{"compound": "tetragonal BaCsClBr₂", "space_group": "No. 123", "method": "MACE-MPA-0+D3(BJ) (machine-learned potential)", "elastic constant C44 [GPa]": 2.30}
{"compound": "wurtzite InN", "space_group": "P63mc", "method": "r2SCAN", "elastic constant C44 [GPa]": 50.71, "Poisson's ratio (Hill)": 0.322, "empirically estimated Vickers hardness [GPa]": 8.536, "aggregate compressional wave velocity VP [km s⁻¹]": 5.607, "aggregate shear-wave velocity VS [km s⁻¹]": 2.875, "elastic-constant Debye temperature TD [K]": 383.4, "experiment": "Vickers hardness = 11.2 GPa, Debye temperature = 660 K (298 K); InN (P63mc): C44 = 55 GPa (film, grazing-incidence inelastic x-ray scattering)"}
{"compound": "trigonal Pb₅C₄Ge", "space_group": "No. 156", "method": "PET-OMAD-S (machine-learned potential)", "elastic constant C44 [GPa]": 19.08, "Poisson's ratio (Hill)": 0.346, "aggregate compressional wave velocity VP [km s⁻¹]": 3.359, "aggregate shear-wave velocity VS [km s⁻¹]": 1.628, "elastic-constant Debye temperature TD [K]": 199.0}
{"compound": "trigonal strontium magnesium nitride SrMg₂N₂", "space_group": "No. 164", "method": "PET-MAD-S 1.6 (machine-learned potential)", "elastic constant C44 [GPa]": 84.11}